Calculated properties

Formula; Symmetry; Case; Theory; Remark; Result; experiment
Zr2TiS5Se; Cm; -; PBEsol; doubtful; mean electron effective mass 0.62 m_e; -
Ta2CrCo; Fm-3m; -; MACE-MPA-0 (machine-learned potential); -; "longitudinal speed of sound in a polycrystal 5.217 km/s; transverse speed of sound in a polycrystal 2.563 km/s; elastic Debye temperature 350.9 K"; -
Cu2CdTiS2Se2; Fmm2; -; HSE06; -; computed band gap 1.6 eV; -
Ba3CaFe2Se9; P3m1; -; rMS-RPBEl; not the ground state; net magnetic moment 0.0 μB/atom; -
rock-salt TaC; Fm-3m; -; PET-OMAD-S (machine-learned potential); -; volume 11 Å³/atom; volume = 11.04 Å³/atom (diffraction)
post-perovskite MgGeO3; Cmcm; +2.25% uniaxial strain along [010]; r²SCAN50; -; computed smallest direct gap 8.211 eV; unstrained MgGeO3 (Pbca): optical gap = 5.68 eV (polycrystal, 295 K, diffuse reflectance)
GaAl2BSb4; Pm; -; optPBE-vdW; -; bulk modulus 53 GPa; -
V2TaSn; Cmcm; using the Ti2TaSn cell parameters; r²SCAN; -; density of states within about 0.2 eV of the Fermi level 0.882 states/eV per atom; -
K2HgCl4; C2/m; -; PBEsol; -; volume 29 Å³/atom; K2HgCl4 (Pnma): volume = 30.60 Å³/atom (diffraction)
TiNiAl; P6_3/mmc; -; HSE06; -; density of states within about 0.2 eV of the Fermi level 0.456 states/eV per atom; -
Ir4Ni; R-3m; -; r²SCAN; -; "lattice constant a 2.699 Å; lattice constant c 32.28 Å; density 20.25 g/cm³; mean distance to the nearest neighbour 2.621 Å; shortest distance from Ir to its first shell of neighbours 2.568 Å; longest distance from Ir to its first shell of neighbours 2.720 Å"; -
LiCu2BiS4; I-42m; (001) plane strained biaxially by +0.75%; HSE06; doubtful; computed band gap 0.3 eV; -
Ge2P2Te5; P-3m1; -; rVV10; -; formation energy 0.1 eV/atom; -
Fe3Co4Ge; P4/mmm; at 2 GPa; r²SCAN+rVV10; -; volume 11 Å³/atom; -
VTi2Se6; R-3; using the SnTi2Se6 cell parameters; r²SCAN+D3(BJ)-ATM; -; net magnetic moment 0.1 μB/atom; -
MgTiIrZn; F-43m; -; BLYP; without LO-TO splitting; highest zone-center phonon frequency 292 cm-1; -
GaB2AlN3As; Pm; -; r²SCAN; -; "hole mass (harmonic mean over directions) 0.388 m_e; highest zone-centre vibration of the computed cell 939.1 cm⁻¹"; -
InGa2P2Sb; Cm; -; r²SCAN+rVV10+SOC; -; volume 25 Å³/atom; -
Sr2Ag2HfSe5; C2/m; -; PBEsol; -; "shear modulus (Hill average) 26.55 GPa; Young's modulus (Hill average) 69.59 GPa; Poisson's ratio (Hill average) 0.310; longitudinal speed of sound in a polycrystal 3.825 km/s; transverse speed of sound in a polycrystal 2.005 km/s; elastic Debye temperature 230.7 K"; -
TiTaAl6; P4/mmm; -; HISS; -; computed band gap 0.0 eV; -
LiYAuAl; F-43m; -; PBEsol; doubtful: the gap is so narrow that the bands may be inverted; hole mass (harmonic mean over directions) 0.339 m_e; -
CrB2; P63/mmc; -; WC; doubtful: it includes the strain energy of another functional's geometry; formation energy -0.5 eV/atom; CrB2 (hexagonal, P6/mmm): formation enthalpy = -125.5 kJ/mol (298 K)
SrY2O4; Fd-3m; -; PBEsol; -; volume 16 Å³/atom; SrY2O4 (Pnma): volume = 14.58 Å³/atom (diffraction)
Ti3SnC; Pm-3m; -; LDA; -; "Poisson's ratio (Hill average) 0.387; longitudinal speed of sound in a polycrystal 6.001 km/s; transverse speed of sound in a polycrystal 2.579 km/s; elastic Debye temperature 356.4 K"; -